Q: What does DFT (PBE) give for BiBrCu2 [P-6m2, no. 187]?
A: The density of states at the Fermi energy is 0.306 states/eV per atom and the mean Fermi velocity ⟨v_F⟩ is 5.667 10⁵ m/s.

Q: What does optB88-vdW give for Ba2BiO6Ta [C2/m, no. 12] (+1% (001) biaxial strain)?
A: The calculated direct band gap is 2.686 eV.
As measured, Ba2BiO6Ta (R-3) has a band gap of 3.2 eV (film, 40 nm, optical absorption).

Task: estimate the PET-OMAD-S (machine-learned potential) result for chalcopyrite CuGaTe2 [I-42d] (-1.6% biaxial strain in the (001) plane).
Answer: volume 26.6 Å³ per atom

Task: estimate the DFT (r2SCAN) result for C4Hf2NbV [Pmmm, no. 47] (-2% (001) biaxial strain).
Answer: maximum distance from V to its first-shell neighbors 2.203 Å and perpendicular strain ε_⊥ along the (001) normal 1.109 %

Q: What does optB88-vdW give for ordered Mg0.25Hg0.75S0.75Se0.25 [Pm, no. 6] (+1% (001) biaxial strain)?
A: The calculated E_gap is 0.15 eV.

Task: estimate the r2SCAN+rVV10 result for CSi [P3m1, no. 156].
Answer: unit-cell parameter a 2.734 Å, unit cell dimension c 10.06 Å, mass density 3.067 g cm⁻³ and mean nearest-neighbour distance 1.801 Å
In the lab, CSi (6H, P63mc) shows a density of 3.22 g/cm³ (ceramic, 298 K, hot-pressed CSi-N grade, minor sintering additives, about 0.6 wt% O).

Q: What does GFN1-xTB (tight binding) give for MoNbS4 [P-6m2, no. 187] (+0.75% uniaxial deformation along [11-20])?
A: The D(E) averaged from about 0.2 eV below to about 0.2 eV above E_F is 0.748 states/eV per atom, the total energy per atom referenced to zero strain is 0.398 meV atom⁻¹ and the σ_uniaxial (tensile > 0) is 0.858 GPa.

Q: What does DFT (r2SCAN) give for c-BN (-0.8% (001) biaxial strain)?
A: The volume is 5.8 Å³ per atom.
In the lab, unstrained BN (F-43m) shows a volume of 5.91 Å³/atom (diffraction).

Q: What does PET-OMat-S (machine-learned potential) give for Zr3Al [Pm-3m]?
A: The volume is 21.0 Å³ per atom.
In experiments on Zr3Al (Pm-3m), the volume is 21.18 Å³/atom (diffraction).

Q: What does PET-OMAD-S (machine-learned potential) give for As3GaIn2 [I-4m2, no. 119] (+3% (001) biaxial strain)?
A: The volume is 27.0 Å³ per atom.

Task: estimate the PBEsol+D3(BJ) result for brownmillerite In2O5Sr2.
Answer: formation energy per atom -2.34 eV/atom

Task: estimate the DFT (LDA) result for SSe5 [P1, no. 1].
Answer: electron effective mass 0.09 mₑ

Q: What does r2SCAN+D3(BJ) give for P2S3 [C2/m, no. 12] (remark: doubtful: it includes the strain energy of another functional's geometry)?
A: The formation energy per atom is -0.09 eV/atom.
Experiment gives P2S3 (phase not stated) a formation enthalpy of -19.2 kcal/mol (298 K).

Task: estimate the DFT (r2SCAN) result for InSb-I.
Answer: volume 35.3 Å³ per atom
When it is measured, the volume is 34.12 Å³/atom (diffraction).

Task: estimate the DFT (PBE) result for α-AlNaO2 (-1% uniaxial deformation along [1-100]) (remark: doubtful).
Answer: directional harmonic mean hole mass ⟨1/m_h*⟩⁻¹ 1.065 mₑ

Task: estimate the DFT (PBE) result for a sheet of Cl2Ge.
Answer: calculated direct band gap 3.240 eV

Q: What does DFT (PBEsol) give for ordered Zr0.5Hf0.5N [P4/mmm, no. 123]?
A: The elastic modulus C13 is 103.6 GPa, the elastic modulus C33 is 620.6 GPa, the elastic modulus C44 is 122.8 GPa, the polycrystalline Poisson's ratio ν (Hill average) is 0.249, the longitudinal acoustic velocity (polycrystalline average) is 6.853 km/s and the transverse elastic wave velocity in the polycrystal is 3.961 km/s.

Task: estimate the DFT (PBEsol) result for Sn3GeO8 [Cm].
Answer: mass density 5.941 g cm⁻³, mean nearest-neighbour distance 1.979 Å, unit-cell parameter a 10.70 Å, b 3.962 Å, unit cell dimension c 7.877 Å and β (conventional cell) 111.3 °

Q: What does DFT (r2SCAN) give for AsBrTa [P-6m2, no. 187] (remark: doubtful: it includes the strain energy of another functional's geometry)?
A: The formation energy per atom is -0.29 eV/atom.

Task: estimate the DFT (LDA) result for HfS2 [P-3m1, no. 164] (fixed HfSe2 cell).
Answer: calculated E_gap 1.09 eV
When HfS2 (P-3m1) is measured, the band gap is 1.96 eV (n-type).

Task: estimate the DFT (LDA) result for Co6TaTi [P4/mmm, no. 123] (+4.5% (100) biaxial strain).
Answer: magnetic moment 0.46 μB per atom

Q: What does DFT (PBEsol) give for Mn2OSe [R-3m, no. 166] (P = 5 GPa)?
A: The volume is 12.7 Å³ per atom.

Task: estimate the hybrid DFT (HSE06) result for a sheet of O2PbSn (remark: doubtful).
Answer: E_vac − E_CBM 2.26 eV

Q: What does DFT (r2SCAN) give for F6FeKRb2 [Fm-3m, no. 225]?
A: The magnetic moment is 0.50 μB per atom.

Q: What does rSCAN give for a sheet of SnCdSe2?
A: The calculated direct band gap is 2.042 eV.

Task: estimate the SevenNet-l3i5 (machine-learned potential) result for Al4CuRu [I422, no. 97] (-0.5% uniaxial deformation along [110]).
Answer: total energy per atom referenced to zero strain 0.117 meV atom⁻¹ and σ_uniaxial (tensile > 0) -0.505 GPa

Q: What does MS2 give for ordered MoS0.5Se1.5 [P-6m2, no. 187] (+0.75% (0001) biaxial strain)?
A: The directional harmonic mean hole mass ⟨1/m_h*⟩⁻¹ is 1.026 mₑ.

Task: estimate the PBE+D3(BJ) result for ordered InTe0.5Se0.25S0.25 [P3m1, no. 156] (+4.5% (0001) biaxial strain).
Answer: volume 33.2 Å³ per atom

Q: What does GFN1-xTB (tight binding) give for In4N3P [P-43m, no. 215]?
A: The volume is 19.6 Å³ per atom.

Task: estimate the DFT (PBEsol) result for rock-salt VN [Fm-3m].
Answer: D(E) averaged from about 0.2 eV below to about 0.2 eV above E_F 0.832 states/eV per atom, mean Fermi velocity ⟨v_F⟩ 4.452 10⁵ m/s, VRH shear modulus G 172.5 GPa, Young's modulus E in the Hill approximation 444.0 GPa, elastic modulus C11 694.0 GPa and elastic modulus C12 174.5 GPa
Experimentally, VN (Fm-3m) has a shear modulus of 159 GPa (isotropic average) and a Young's modulus of 357 GPa (NaCl type). Experimentally, VN (Fm-3m) has a C11 of 533 GPa (film, line-focus acoustic microscopy). Experimentally, VN (cubic, Fm-3m) has a C12 of 121 GPa (epitaxial single-crystal film on MgO(001), 1.2 um thick, SAW velocity directional variation).

Task: estimate the DFT (r2SCAN) result for Li4NbO8Zn3 [R-3m, no. 166] (remark: doubtful).
Answer: D(E) averaged from about 0.4 eV below to about 0.4 eV above E_F 0.293 states/eV per atom

Q: What does DFT (r2SCAN) give for Sr2HfRuO6 [I4/m]?
A: The formation energy per atom is -2.91 eV/atom.